DFT results

crystal, space group, case, theory, remark, result, expt.
orthorhombic mercury oxide, -, -, HSE06+BSE, -, median optical transition energy E_med 5.492 eV, -
Sn3Ge3Cl16, P1, "+4.5% uniaxial strain along [100], other dimensions held", r²SCAN+rVV10, -, computed direct band gap 1.860 eV, -
orthorhombic zinc germanium dinitride, -, +2.25% axial strain along [100] at fixed cross-section, PBEsol, -, computed energy band gap 1.68 eV, "unstrained ZnGeN2 (Pna21): band gap 3.2 eV (powder, diffuse reflectance at room temperature)"
LaAg5Se4, No. 12, -, HSE12, -, computed direct band gap 0.882 eV, -
SbInO3, No. 62, -, HSE06, -, computed direct band gap 3.047 eV; median optical transition energy E_med 7.441 eV, -
ordered AlAs0.375Sb0.625, No. 160, under 2 GPa, HSE06, -, V/N 26.1 Å³/atom, -
ordered MoTe1.75Se0.25, No. 8, "biaxial ε_∥ = -1.2%, (100) plane", r2SCAN, -, computed energy band gap 0.90 eV, -
Ge4SPoTe2, No. 42, "biaxial ε_∥ = +1.6%, (001) plane", SCAN, -, computed direct band gap 0.260 eV, -
Nb2Mn, No. 164, -, r2SCAN, -, computed energy band gap 0.00 eV, -
WNi3, No. 11, -, EAM (force field), doubtful: it relaxed to a cell whose proportions differ from the given one's by over 8%, frequency of the lowest Γ-point optical mode (negative values denote imaginary frequencies) 66.52 cm⁻¹, -
U2Rh2Ga, P4/mbm, -, LDA, doubtful, E_f -0.30 eV per atom, -
TiAu3, Pm-3m, -, r²SCAN+rVV10, -, computed energy band gap 0.00 eV, -